Simulation summary

crystal  space group  case  experiment  method  remark  result
orthorhombic ordered Ge1.5Si1.5N4  #44  -  -  DFT-PBE  -  computed band gap 2.10 eV
SnZrSiO6  P2  -  -  rigid-ion Morse (force field)  -  volume 21.3 Å³/atom
SiGe  P63/mmc  +2.4% uniaxial strain along [11-20], other dimensions held  -  DFT-PBEsol  -  lowest optical phonon at the zone centre (negative if imaginary) 58.78 cm⁻¹
trigonal ordered CuIn0.5Al0.5S2  #164  -  -  r2SCANh  -  computed band gap 2.14 eV
epsilon-FeSi  P213  -1% biaxial strain in the (111) plane  unstrained FeSi (P213): smallest direct gap 0.08 eV (single crystal, 4.2 K, infrared reflectivity and THz spectroscopy)  hybrid DFT (HSE06)  doubtful: the step to a band edge, which was taken from another method's bands, may not hold here  computed smallest direct gap 1.419 eV
cubic Zn4MgO8  #216  -  -  MACE-MPA-0 (machine-learned potential)  -  bulk modulus 67 GPa
orthorhombic ordered Sn0.5Si0.5O2  #65  -  -  revTPSS  -  computed smallest direct gap 2.281 eV
rutile GeO2  P42/mnm  -  a = 4.396 Å (298 K, X-ray powder diffraction), density 6.239 g/cm³ (tetragonal, 298 K)  DFT (LDA)  -  lattice constant a 4.384 Å; lattice constant c 2.872 Å; density 6.296 g/cm³; mean distance to the nearest neighbour 1.874 Å
rhombohedral ZrCaSc2O6  #146  -  -  SevenNet-l3i5 (machine-learned potential)  -  volume 12.9 Å³/atom
rhombohedral NbTaAgNaO6  #146  -  -  DFT-PBEsol  -  density 6.393 g/cm³; mean distance to the nearest neighbour 2.003 Å; lattice constant a 5.345 Å; lattice constant c 15.77 Å; mean distance from the Ag site to its 6 nearest neighbours 2.445 Å
tetragonal ordered AgAl0.5Ga0.5S2  #82  -  -  WC  doubtful: it includes the strain energy of another functional's geometry  energy of formation -0.63 eV/atom
Si2N2O  Cmc21  -  -  DFT-PBEsol  without LO-TO splitting  top optical phonon 1059 cm-1
tetragonal PTO  -  uniaxially strained by +0.8% along [110]  -  AM05  doubtful: it relaxed to a cell whose proportions differ from the given one's by over 8%  energy relative to the unstrained cell 0.421 meV/atom; uniaxial stress, positive in tension 1.173 GPa
trigonal ordered Cd0.5Zn0.5S  #156  -  -  SevenNet-0 (machine-learned potential)  -  volume 23.1 Å³/atom
tetragonal Ti3Sr2BaO9  #123  -  -  DFT-PBE  -  density 5.300 g/cm³; mean distance to the nearest neighbour 2.139 Å; lattice constant a 3.973 Å; lattice constant c 11.92 Å; mean distance from the Ti site to its 6 nearest neighbours 1.986 Å
orthorhombic chromium sulfur bromide (CrSBr)  #59  at 2 GPa  CrSBr (Pmmn): ordered moment 3.09 μB (for Cr, at 1.8 K, by neutron diffraction, on a powder)  rev-vdW-DF2  -  largest spin moment on one atom 2.869 μB
cubic YHF  #216  at 8 GPa  -  optB86b-vdW  -  density of states within about 0.2 eV of the Fermi level 0.383 states/eV per atom; mean Fermi velocity 4.617 10⁵ m/s
MgRu6As2P2  Amm2  -  -  DFT-PBE  -  longest distance from Mg to its first shell of neighbours 2.991 Å
MgScGe2  Amm2  +1.6% biaxial strain in the (001) plane  -  DFT-PBEsol  -  volume 19.3 Å³/atom
trigonal Al3GaIn2N6  #157  -  -  DFT (r2SCAN)  -  hole mass (harmonic mean over directions) 0.521 m_e
monoclinic ordered Sn0.5Si2.5Ge2C  #8  uniaxially strained by +2.4% along [100], zero transverse strain  -  DFT-PBE  -  mean distance to the nearest neighbour 2.163 Å; shortest distance from C to its first shell of neighbours 1.922 Å; longest distance from C to its first shell of neighbours 2.287 Å
rhombohedral lanthanum orthoferrite  -  at 4 GPa  LaFeO3 (Pnma) at ambient pressure: volume 12.10 Å³/atom (50 K, diffraction)  SevenNet-0 (machine-learned potential)  -  volume 12.2 Å³/atom
monoclinic Al2Ga3InN6  #6  uniaxially strained by +2% along [010], zero transverse strain  -  HSE06@PBE  -  computed band gap 2.65 eV
rhombohedral ordered Ge1.5Sn1.5N4  #146  -  -  vdW-DF2  -  mean electron mass 0.16 m_e